- TiNbSe (P4/nmm): r2SCAN+D3(BJ) volume 18.3 Å³/atom
- pyrite-type GeN$_{2}$: HISS calculated widest gap near the Fermi level 4.622 eV, calculated gap between filled and empty levels 4.622 eV
- red lead (Pbam), Br substitutional on Pb ($\mathrm{Br_{Pb}}$) (site 2 of 2), 1 in 12: r²SCAN lattice constant a 6.625 Å, lattice constant b 10.20 Å, lattice constant c 3.460 Å, mean distance from the doped site to its 6 nearest neighbours 2.975 Å, change in volume per atom -2.011 %
- copper gallium oxide (Pna2$_{1}$): GAM calculated widest gap near the Fermi level 0.221 eV, calculated gap between filled and empty levels 0.221 eV [experimental value: band gap 1.47 eV (powder, diffuse reflectance absorption edge)]
- (100) BaAg$_{2}$Al$_{2}$ surface (I4/mmm), 4.4 Å film: DFT-LDA work function 2.65 eV
- ordered InP$_{0.375}$Sb$_{0.625}$ (R3m), neutral vacancy on the P sublattice ($\mathrm{V_{P}}$) (site 3 of 3), 48-atom cell, from the pure elements: r2SCAN+D4+SOC (remark: doubtful: it includes the strain energy of another functional's geometry) formation energy 2.65 eV
- niobium monoxide (Pm$\bar{3}$m), C substitutional on O ($\mathrm{C_{O}}$), 1 in 12: r²SCAN density of states within about 0.4 eV of the Fermi level 0.288 states/eV per atom
- CoNi$_{3}$Cu$_{4}$ (Cmm2): optPBE-vdW density of states within about 0.4 eV of the Fermi level 1.097 states/eV per atom, spin polarisation near the Fermi level -48.58 %, largest spin moment on one atom 1.534 μB
- SrAuAs (I4$_{1}$md): HSE03 calculated band gap 0.00 eV
- tetragonal Cs2US4 (I4/mmm, No. 139), Ta_U center, 1 in 5: r²SCAN (remark: doubtful: the moment doesn't fit the electron count, so bands are partly filled on this k-mesh) net spin moment of the cell 0.504 μB, largest spin moment on one atom 0.046 μB
- (0001) Ag$_{2}$CuAl$_{2}$ surface (R$\bar{3}$m), 10.7 Å film: r²SCAN calculated band gap 0.00 eV
- CaCu$_{2}$Al (R3m): SevenNet-0 (machine-learned potential) shear modulus (Hill average) 23.05 GPa, Young's modulus (Hill average) 60.75 GPa, elastic constant C11 106.9 GPa, elastic constant C12 48.89 GPa, elastic constant C13 26.70 GPa, elastic constant C33 88.87 GPa
- Zr$_{2}$SnS$_{6}$ (P$\bar{3}$m1), neutral native Sn interstitial ($\mathrm{Sn_{i}}$), 36-atom cell, from the pure elements: DFT-LDA (remark: doubtful: it includes the strain energy of another functional's geometry) formation energy 0.32 eV
- ordered SrAs$_{1.5}$P$_{1.5}$ (Cm): OFR2 reflectance at 589 nm 38.28 %, refractive index at 589 nm 4.022, extinction coefficient at 589 nm 0.919, refractive index at 193 nm 1.535, extinction coefficient at 193 nm 2.366
- Ni$_{8}$In$_{3}$AuZn$_{4}$ (Immm): r²SCAN volume 13.3 Å³/atom
- (10$\bar{1}$0) Sc$_{3}$Pd$_{2}$Zn$_{3}$ surface (P$\bar{6}$2m), 17.9 Å film: r2SCAN+D3(BJ) surface energy 1.92 J/m2
- (10$\bar{1}$1) Ta$_{2}$W$_{3}$Mo$_{2}$ surface (R$\bar{3}$m), 11.4 Å film: MS1 density of states within about 0.2 eV of the Fermi level 0.707 states/eV per atom
- Ti$_{2}$WCuAl$_{8}$ (Amm2), Fe substitutional on Al ($\mathrm{Fe_{Al}}$) (next to 8 Al, 1 Cu, 2 Ti and 1 W), 1 in 24: SevenNet-l3i5 (machine-learned potential) substitution energy 0.00 eV
- MgCdZn$_{2}$Te$_{4}$ (I$\bar{4}$), neutral vacancy on the Mg sublattice ($\mathrm{V_{Mg}}$), 40-atom cell: HSE (remark: doubtful: the k-mesh, or the interpolation on it, may be too coarse) calculated widest gap near the Fermi level 2.036 eV
- CeNi$_{2}$As$_{2}$ (P4/nmm), neutral vacancy on the Ni sublattice ($\mathrm{V_{Ni}}$) (5-fold site), 30-atom cell: GGA-PBEsol net spin moment of the cell 0.194 μB, largest spin moment on one atom 0.112 μB
- Zn4S3Te (R3m), Bi substituting for Te (site 2 of 2), 1 in 6: r²SCAN calculated gap between filled and empty levels 0.000 eV
- Y2ZnO4 (C2/m), Hf substituting for Y (site 2 of 2), 1 in 8: HSE calculated widest gap near the Fermi level 2.329 eV, calculated gap between filled and empty levels 0.998 eV, net spin moment of the cell 1 μB, largest spin moment on one atom 0.052 μB
- (10$\bar{1}$0) MnAl$_{5}$ surface (P$\bar{6}$2m), 8.1 Å film: r2SCAN+rVV10 work function 3.78 eV
- UV2 (Fd-3m), neutral U vacancy, 24-atom cell, V-rich: HSE (remark: doubtful: it includes the strain energy of another functional's geometry) formation energy 5.38 eV
- ScHfPd6 (P4/mmm), Cd substituting for Pd (next to 4 Hf and 8 Pd), 1 in 24: r2SCAN+rVV10 (remark: doubtful: the average over energy may be far from the value at the Fermi level itself, and can even change the other way) density of states within about 0.4 eV of the Fermi level 0.153 states/eV per atom
- ordered AlAs$_{0.75}$Sb$_{0.25}$ (Cm), In substitutional on Al ($\mathrm{In_{Al}}$) (site 3 of 6), 1 in 24: SCAN0 calculated widest gap near the Fermi level 2.533 eV, calculated gap between filled and empty levels 2.533 eV
- CuCd$_{2}$InSe$_{4}$ (Cm): r²SCAN lattice constant a 15.67 Å, lattice constant b 4.219 Å, lattice constant c 7.290 Å, density 5.596 g/cm³, mean distance to the nearest neighbour 2.529 Å, β of the conventional cell 117.7 °
- ordered Ta$_{0.75}$Nb$_{0.25}$B (Pm$\bar{3}$m): r²SCAN volume 12.1 Å³/atom
- MgZn5S3Se3 (Cm), Al substituting for Zn (site 4 of 5), 1 in 15: r2SCAN+D3(BJ)-ATM (remark: doubtful) substitution energy 1.39 eV
- La$_{2}$ZnPtO$_{6}$ (P2$_{1}$/c): GGA-PBEsol (remark: doubtful) electron effective mass 1.32 m_e
- HfCoSi (Pnma), neutral native Co interstitial ($\mathrm{Co_{i}}$), 24-atom cell: r²SCAN largest shift of a host atom 0.394 Å
- ScTi$_{2}$PtN (I4/mcm): PET-OMAD-S (machine-learned potential) formation energy -1.39 eV/atom